[ADP (force field)] rhombohedral Ta7Cu6 (R-3m), (0001) plane strained biaxially by +1.5%: atomic volume = 16 Å^3/atom
[HSE12s] orthorhombic Mn5Al6 (Immm) (remark: doubtful: it relaxed to a cell whose proportions differ from the given one's by over 8%): atomic volume = 17 Å^3/atom
[HSEsol+SOC] tetragonal AgInGa5 (P4/mmm), (110) plane strained biaxially by +2.4%: atomic volume = 20 Å^3/atom
[SevenNet-l3i5 (machine-learned potential)] MgMnAu2 (Fm-3m): atomic volume = 17 Å^3/atom
[rev-vdW-DF2] W3MoSe4Te4 (Pm), +1.5% biaxial strain in the (001) plane: atomic volume = 24 Å^3/atom
[DFT (PBEsol)] orthorhombic BaSr3O8 (Fmmm), -2% [001] uniaxial strain: atomic volume = 15 Å^3/atom
[r2SCAN meta-GGA] orthorhombic Au2Cu (Fmmm), ordered variant in I4mm: atomic volume = 16 Å^3/atom
[PET-OMAD-S (machine-learned potential)] orthorhombic W2MoCo3 (Pmm2), P = 3 GPa: atomic volume = 13 Å^3/atom
[HSE06 hybrid DFT] tetragonal Gd2Cu2In (P4/mbm): atomic volume = 22 Å^3/atom
[PET-OMat-S (machine-learned potential)] monoclinic Mn3FePd4 (P2/m), (001) plane strained biaxially by -1%: atomic volume = 15 Å^3/atom
[rSCAN] Al (Fm-3m): atomic volume = 16 Å^3/atom [measured: volume = 16.41 Å³/atom (diffraction)]
[DFT (PBEsol)] orthorhombic Cs3TaO2S2 (Imm2): atomic volume = 36 Å^3/atom
[r2SCAN meta-GGA] tetragonal KTiF2Cl2 (P4/mmm): atomic volume = 21 Å^3/atom
[HSE06 hybrid DFT] Au4Ag2Li3 (C2/m): atomic volume = 16 Å^3/atom
[HSE06 hybrid DFT] Mo3CAs (Cmcm), +0.5% biaxial strain in the (001) plane: atomic volume = 13 Å^3/atom
[DFT (PBEsol)] LuVO3 (Pnma), at 5 GPa: atomic volume = 10 Å^3/atom
[r2SCAN+rVV10] GeAs2Te4 (R-3m), -0.5% biaxial strain in the (0001) plane: atomic volume = 28 Å^3/atom
[r2SCAN+D3(BJ)] monoclinic HfTaSnSe6 (Cm), P = 4.5 GPa: atomic volume = 22 Å^3/atom
[DFT (PBEsol)] monoclinic SnGe5Te6 (P2/m): atomic volume = 27 Å^3/atom
[DFT (PBEsol)] orthorhombic InB3N4 (Amm2), (010) plane strained biaxially by +0.75%: atomic volume = 10 Å^3/atom
[r2SCAN meta-GGA] CoRhH6 (R-3): atomic volume = 6 Å^3/atom
[DFT (PBEsol)] NaHg2GaS4 (Fmm2): atomic volume = 24 Å^3/atom
[DFT (PBEsol)] orthorhombic MgZnHfO4 (Imma): atomic volume = 12 Å^3/atom
[DFT (PBEsol)] trigonal Fe2Co3Ge (P-3m1): atomic volume = 11 Å^3/atom
[HSE06 hybrid DFT] GdO2 (C2/m): atomic volume = 13 Å^3/atom
[SevenNet-l3i5 (machine-learned potential)] tetragonal SiSeS (P4/mbm) (remark: doubtful: it relaxed to a cell whose proportions differ from the given one's by over 8%): atomic volume = 19 Å^3/atom
[DFT (PBEsol)] monoclinic Ga3Al5N8 (Pm), Pm chemical order, 58% hetero-pairs: atomic volume = 11 Å^3/atom
[r2SCAN meta-GGA] monoclinic Ir2Pt2Cu3 (C2/m): atomic volume = 14 Å^3/atom
[r2SCAN meta-GGA] orthorhombic Ce2O2Cl5 (Cmmm): atomic volume = 27 Å^3/atom
[mBEEF] Hf2Cu2AlSiAs2 (P-4m2): atomic volume = 16 Å^3/atom
[r2SCAN meta-GGA] trigonal In2Ga2NAs3 (P3m1): atomic volume = 23 Å^3/atom
[r2SCAN meta-GGA] monoclinic CrTa4NbC6 (P2/m): atomic volume = 11 Å^3/atom